Simulation summary

[DFT (r2SCAN)] Ca2Ni16Ga (No. 160): largest atomic moment = 0.65 μB, magnetisation = 0.40 T, size of the spin polarisation at Fermi level = 67 %, lead of parallel spins over the best other order = 35 meV per magnetic atom
[DFT (r2SCAN)] CePdCuSi2 (No. 119): largest atomic moment = 0.80 μB, magnetisation = 0.00 T, size of the spin polarisation at Fermi level = 0.00 %
[DFT (r2SCAN)] Ba4Sn11IrO16 (No. 1) (remark: the magnetic order is undecided): largest atomic moment = 0.47 μB, magnetisation = 0.02 T, lead of parallel spins over the best other order = 0.0 meV per magnetic atom
[DFT (r2SCAN)] orthorhombic LaTiO3: largest atomic moment = 0.55 μB, magnetisation = 0.00 T, size of the spin polarisation at Fermi level = 0.00 %, lead of parallel spins over the best other order = -14 meV per magnetic atom [observed: ordered moment = 0.46 μB (orthorhombic, for Ti); LaTiO3 (phase not stated): saturation moment per atom = 0.0014 μB (4.2 K, weak ferromagnet)]
[r2SCAN+rVV10] Ni8Zn (No. 139): largest atomic moment = 0.68 μB, magnetisation = 0.57 T, size of the spin polarisation at Fermi level = 71 %, lead of parallel spins over the best other order = 46 meV per magnetic atom
[DFT (r2SCAN)] HfNi2Rh (No. 123): largest atomic moment = 0.37 μB, magnetisation = 0.15 T, size of the spin polarisation at Fermi level = 67 %, lead of parallel spins over the best other order = 17 meV per magnetic atom
[DFT (r2SCAN)] Fe2NiB (No. 82): largest atomic moment = 2.70 μB, magnetisation = 1.68 T, size of the spin polarisation at Fermi level = 53 %, lead of parallel spins over the best other order = 78 meV per magnetic atom
[DFT (r2SCAN)] EuAu2Hg (Cmcm) (remark: the magnetic order is undecided): largest atomic moment = 6.75 μB, magnetisation = 0.00 T, size of the spin polarisation at Fermi level = 0.00 %, lead of parallel spins over the best other order = -3 meV per magnetic atom
[DFT (r2SCAN)] Ti6Al2C (No. 225): largest atomic moment = 0.21 μB, magnetisation = 0.20 T, size of the spin polarisation at Fermi level = 66 %, lead of parallel spins over the best other order = 4 meV per magnetic atom
[DFT (r2SCAN)] TiCoPt2 (No. 123): largest atomic moment = 1.75 μB, magnetisation = 0.00 T, size of the spin polarisation at Fermi level = 0.00 %, lead of parallel spins over the best other order = -66 meV per magnetic atom
[hybrid DFT (HSE06)] Lu2Cu2O5 (No. 33) (remark: the magnetic order is undecided): largest atomic moment = 0.72 μB, magnetisation = 0.00 T, lead of parallel spins over the best other order = 0.0 meV per magnetic atom
[DFT (r2SCAN)] Ag8Mg3PdGa4F28 (No. 1) (remark: the magnetic order is undecided): largest atomic moment = 1.43 μB, magnetisation = 0.04 T, lead of parallel spins over the best other order = 0.0 meV per magnetic atom
[DFT (r2SCAN)] Ba4FePaO8 (No. 65): largest atomic moment = 3.93 μB, magnetisation = 0.00 T, lead of parallel spins over the best other order = -3 meV per magnetic atom
[r2SCAN+rVV10] cryolite-type Na3CuF6 (remark: the magnetic order is undecided): largest atomic moment = 1.23 μB, magnetisation = 0.20 T, lead of parallel spins over the best other order = 0.0 meV per magnetic atom
[DFT (r2SCAN)] CePt2B (P6222) (remark: the magnetic order is undecided): largest atomic moment = 0.92 μB, magnetisation = 0.17 T, size of the spin polarisation at Fermi level = 27 %
[DFT (r2SCAN)] BaMn3O6 (No. 5): largest atomic moment = 3.20 μB, magnetisation = 0.10 T, lead of parallel spins over the best other order = -26 meV per magnetic atom
[DFT (r2SCAN)] MnZr2N3 (C2/m): largest atomic moment = 4.05 μB, magnetisation = 0.00 T, size of the spin polarisation at Fermi level = 0.00 %, lead of parallel spins over the best other order = -18 meV per magnetic atom
[r2SCAN+rVV10] hexagonal Gd2O2S: largest atomic moment = 6.86 μB, magnetisation = 0.00 T, lead of parallel spins over the best other order = -6 meV per magnetic atom [observed: ordered moment = 6.78 μB (powder, for Gd, 1.8 K, magnetisation plateau above 12 T)]
[DFT (r2SCAN)] Gd3Ga2 (No. 127) (remark: the magnetic order is undecided): largest atomic moment = 7.46 μB, magnetisation = 0.00 T, size of the spin polarisation at Fermi level = 0.00 %, lead of parallel spins over the best other order = -1 meV per magnetic atom
[DFT (r2SCAN)] B20 MnSi (P213): largest atomic moment = 2.19 μB, magnetisation = 1.00 T, size of the spin polarisation at Fermi level = 67 %, lead of parallel spins over the best other order = 59 meV per magnetic atom [observed: ordered moment = 0.4 μB (B20, for Mn, approximate, low-temperature helical phase), saturation magnetisation = 0.205 T (B20, bulk)]
[r2SCAN+U] Al2V2O7 (No. 15) (remark: the magnetic order is undecided): largest atomic moment = 0.77 μB, magnetisation = 0.19 T, lead of parallel spins over the best other order = 0.0 meV per magnetic atom
[HSEsol] Sr16V7MoO32 (No. 12) (remark: the magnetic order is undecided): largest atomic moment = 1.28 μB, magnetisation = 0.15 T, lead of parallel spins over the best other order = 2 meV per magnetic atom
[DFT (r2SCAN)] MoGa26As27 (F-43m): largest atomic moment = 0.64 μB, magnetisation = 0.00 T, lead of parallel spins over the best other order = -4 meV per magnetic atom
[DFT (r2SCAN)] Fe2Zn3 (No. 139): largest atomic moment = 2.75 μB, magnetisation = 0.94 T, size of the spin polarisation at Fermi level = 42 %, lead of parallel spins over the best other order = 21 meV per magnetic atom
[DFT (r2SCAN)] MnFe2B4 (No. 71): largest atomic moment = 2.41 μB, magnetisation = 0.00 T, size of the spin polarisation at Fermi level = 0.00 %, lead of parallel spins over the best other order = -34 meV per magnetic atom
[PBE0] Sr3Mg8Mn(PO4)8 (No. 147) (remark: the magnetic order is undecided): largest atomic moment = 4.37 μB, magnetisation = 0.08 T
[DFT (r2SCAN)] Ti3InN (Pm-3m): largest atomic moment = 0.39 μB, magnetisation = 0.00 T, size of the spin polarisation at Fermi level = 0.00 %, lead of parallel spins over the best other order = -16 meV per magnetic atom
[DFT (r2SCAN)] CrIr7N16 (No. 1): largest atomic moment = 2.15 μB, magnetisation = 0.00 T, size of the spin polarisation at Fermi level = 0.00 %, lead of parallel spins over the best other order = -20 meV per magnetic atom
[DFT (r2SCAN)] Sc6Co5Ru (No. 71): largest atomic moment = 1.20 μB, magnetisation = 0.00 T, size of the spin polarisation at Fermi level = 0.00 %, lead of parallel spins over the best other order = -32 meV per magnetic atom
[DFT (r2SCAN)] UCoNi (No. 74): largest atomic moment = 1.46 μB, magnetisation = 0.00 T, size of the spin polarisation at Fermi level = 0.00 %, lead of parallel spins over the best other order = -4 meV per magnetic atom
[DFT (r2SCAN)] Ag8MnHf4O4(PO4)7 (No. 1) (remark: the magnetic order is undecided): largest atomic moment = 1.42 μB, magnetisation = 0.03 T, lead of parallel spins over the best other order = 0.0 meV per magnetic atom
[DFT (r2SCAN)] Mn4Fe2Ga3 (No. 139): largest atomic moment = 3.45 μB, magnetisation = 0.00 T, size of the spin polarisation at Fermi level = 0.00 %, lead of parallel spins over the best other order = -11 meV per magnetic atom